zircon-type lutetium vanadate was studied in r2SCAN, where its bulk elastic modulus equals 151 GPa. In experiments on LuVO4 (I41/amd), the bulk modulus is 147 GPa (powder, high-pressure X-ray diffraction in methanol-ethanol).
CaSn$_{2}$P$_{2}$ (R$\bar{3}$m) was studied in r2SCAN+rVV10, where its bulk elastic modulus equals 53 GPa.